| Crystal | Symmetry | System | Functional | Remark | Result | lab value |
|---|---|---|---|---|---|---|
| GaSbSe2Te | - | two-dimensional crystal, +3% biaxial strain in its plane | PET-MAD-S 1.6 (machine-learned potential) | - | lowest zone-centre optic mode frequency (negative when imaginary) -27.09 cm⁻¹ | - |
| rock-salt BaSe | Fm-3m | at 1 GPa | GW (G0W0@PBE) | - | calculated minimum direct energy gap 3.150 eV | BaSe (NaCl type, Fm-3m) at ambient pressure: smallest direct gap = 3.66 eV (single crystal, 2 K, direct gap at X point) |
| B2 nickel monoaluminide | Pm-3m, no. 221 | - | DFT-LDA | - | mean atomic volume 11.3 Å³/atom | volume = 11.96 Å³/atom (diffraction) |
| Sc2SeTe2 | - | two-dimensional crystal | DFT (PBEsol) | - | mean NN distance 2.762 Å; geometric thickness (center to center of the outermost atoms) 6.640 Å; a-axis length 3.999 Å; mean bond length between the Sc site and its 6 nearest neighbours 2.854 Å | - |
| W2Sn2S5Te3 | P3m1, no. 156 | -1% biaxial strain in the (0001) plane | r²SCAN+D3(BJ) | - | strain perpendicular to the (0001) plane 0.503 % | - |
| CoCu2Al | R3m, no. 160 | - | PET-OMat-S (machine-learned potential) | without LO-TO splitting | maximum zone-center phonon frequency (no LO-TO splitting) 326 cm⁻¹ | - |
| SnPb4SSe4 | I4mm, no. 107 | -1% uniaxial strain along [100] | rev-vdW-DF2 | - | strain energy 0.425 meV atom⁻¹; σ_uniaxial (tensile > 0) -0.465 GPa | - |
| TaNb6P7 | P-6m2 | - | RPBE | doubtful: it includes the strain energy of another functional's geometry | formation enthalpy -0.97 eV/atom | - |
| ordered Hf0.5Zr0.5S2 | - | two-dimensional crystal, +3.6% uniaxial strain along a shortest lattice vector | r2SCAN meta-GGA | - | conduction band minimum below the vacuum level 5.17 eV | - |
| CoAg3 | P-6m2, no. 187 | +1% biaxial strain in the (0001) plane | MACE-MPA-0 (machine-learned potential) | - | strain energy 2.055 meV atom⁻¹; average of the two in-plane principal stresses (tension taken as positive) 1.947 GPa | - |
| MoCoSi | F-43m, no. 216 | on the lattice of HfCoSi | revPBE | - | average DOS within approximately ±0.2 eV of the Fermi level 1.282 states/eV per atom; Fermi velocity averaged over the Fermi surface 1.637 10⁵ m/s; largest local magnetic moment (spin contribution) 0.581 Bohr magnetons | - |
| RuCoAl2 | Fm-3m, no. 225 | - | DFT (PBEsol) | - | Fermi velocity averaged over the Fermi surface 4.640 10⁵ m/s; Hill-averaged shear modulus G_H 118.6 GPa; Hill-averaged Young's modulus 298.4 GPa; stiffness matrix element C11 340.9 GPa; stiffness matrix element C12 138.3 GPa; stiffness matrix element C44 131.7 GPa | - |
| Al3As2Sb | I-4m2, no. 119 | - | DFT (PBE) | doubtful | static dielectric constant κ 12.6 | - |
| Li2TaNbO6 | R3 | -0.75% biaxial strain in the (11-20) plane | HSE06@PBE | - | calculated band-gap energy 5.47 eV | - |
| MoCrO6 | Amm2 | +2.4% biaxial strain in the (001) plane | DFT (PBEsol) | - | m_h* (harmonic average over directions) 1.534 m0; strain energy 8.533 meV atom⁻¹; average of the two in-plane principal stresses (tension taken as positive) 4.416 GPa | - |
| BST50 | P4mm, no. 99 | -2% biaxial strain in the (110) plane | DFT (PBE) | - | calculated minimum direct energy gap 1.952 eV | BaSrTi2O6 (alloy, Pm-3m): smallest direct gap = 3.96 eV (film, optical transmittance) |
| Na2MgF4 | I4/mmm, no. 139 | - | PBE+D3(BJ) | - | lowest zone-centre optic mode frequency (negative when imaginary) -43.63 cm⁻¹; ε_∞ (isotropic average) 1.883; orientationally averaged refractive index in the long-wavelength limit 1.372; extraordinary minus ordinary refractive index -0.011 | - |
| As2Sb2STe5 | - | two-dimensional crystal | r²SCAN+D3(BJ) | - | calculated minimum direct energy gap 0.557 eV | - |
| VO2 | Imma | - | DFT (PBEsol) | - | magnetic moment per atom 0.33 μB/atom | - |
| GeSiO4 | P2 | -0.5% uniaxial strain along [001] | DFT (PBEsol) | - | average electron effective mass 0.51 m0 | - |
| ordered InCl0.5I0.5 | Amm2, no. 38 | +0.75% uniaxial strain along [010] | DFT-LDA | - | mean atomic volume 30.5 Å³/atom | - |
| Li4SnSiP4 | Amm2, no. 38 | - | PBE+D3(BJ) | - | formation enthalpy -0.18 eV/atom | - |
| AgInCuSn | Pmn21, no. 31 | +3.6% shear strain between [100] and [010] | PBE+D3(BJ) | - | average DOS within approximately ±0.2 eV of the Fermi level 0.359 states/eV per atom | - |
| BePbN2 | P-6m2, no. 187 | - | DFT-LDA | doubtful | lowest zone-centre optic mode frequency (negative when imaginary) -337.2 cm⁻¹ | - |
| Mo3Fe3SnGe | Pm, no. 6 | - | DFT (PBE) | - | formation enthalpy 0.11 eV/atom | - |
| GeSi2N4 | Imma, no. 74 | -1.6% biaxial strain in the (001) plane | DFT (PBE) | - | mean atomic volume 8.8 Å³/atom | - |
| FeCo7 | P4/mmm, no. 123 | - | DFT-LDA | doubtful: it includes the strain energy of another functional's geometry | formation enthalpy 0.04 eV/atom | - |
| InGaPSb | P3m1 | +1.6% biaxial strain in the (0001) plane | DFT (PBE) | - | average DOS within approximately ±0.2 eV of the Fermi level 0.157 states/eV per atom; Fermi velocity averaged over the Fermi surface 3.342 10⁵ m/s; strain energy 4.023 meV atom⁻¹; average of the two in-plane principal stresses (tension taken as positive) 1.429 GPa | - |
| FeCoPtNi | Pmmm, no. 47 | +1.8% shear strain between [001] and [010] | DFT (PBEsol) | - | magnetic moment per atom 1.38 μB/atom | unstrained Fe0.25Co0.25Ni0.25Pt0.25 (alloy, Fm-3m): saturation moment per atom = 1.464 μB (magnetization isotherm at 50 K) |
| ordered In0.5Ga0.5S | - | two-dimensional crystal, +2% biaxial strain in its plane | DFT-LDA | doubtful | conduction band minimum below the vacuum level 4.56 eV | - |
| YAlN2 | R-3m, no. 166 | - | PET-MAD-S 1.6 (machine-learned potential) | - | lowest zone-centre optic mode frequency (negative when imaginary) 126.9 cm⁻¹ | - |
| ZnSnN2 | P-6m2 | - | DFT-LDA | - | Fermi velocity averaged over the Fermi surface 2.884 10⁵ m/s | - |